ureyite (NaCrSi₂O₆); r2SCAN; K0: 133 GPa; vs measured: bulk modulus = 127.5 GPa (single crystal, single-crystal X-ray P-V data to 9.28 GPa)
CaFeSi₂O₆ in C2/c, #15; revPBE+D3; E_f: -2.48 eV/atom; vs measured: formation enthalpy = -2839.9 kJ/mol (hedenbergite, 298.15 K)
EuPd₂Si₂ in I4/mmm, #139; PBE0; volume: 18.0 Å3/atom
2H-molybdenum(IV) selenide in P6₃/mmc, #194; optB88-vdW; computed band gap: 0.86 eV; vs measured: band gap = 1.1 eV (2H, bulk, indirect)